Within DFT-r2SCAN, Au1 C2 Ga1 Mn6 in P4/mmm, tetragonal (+1% biaxial strain in the (100) plane) is found to have a DOS at E$_{F}$ of 0.463 states/eV per atom, a spin polarization around the Fermi energy of -8.35 % and a largest on-site spin moment of 3.070 μB. As4 In1 Sc2 Y1 in I4/mmm, tetragonal was studied in DFT-r2SCAN, where its V/N equals 22 Å3/atom. Within DFT-PBE, wurtzite aluminum arsenide in P6$_{3}$mc, hexagonal (+3% biaxial strain in the (0001) plane, other dimensions held) is found to have a calculated bandgap of 1.2 eV. As measured, unstrained AlAs (F-43m) has a band gap of 2.16 eV. Cd1 Fe1 In8 in C222, orthorhombic was studied in LAK, where its DOS near E$_{F}$ (about ±0.2 eV) equals 0.428 states/eV per atom, its spin polarization around the Fermi energy equals -19.06 % and its largest on-site spin moment equals 2.538 μB.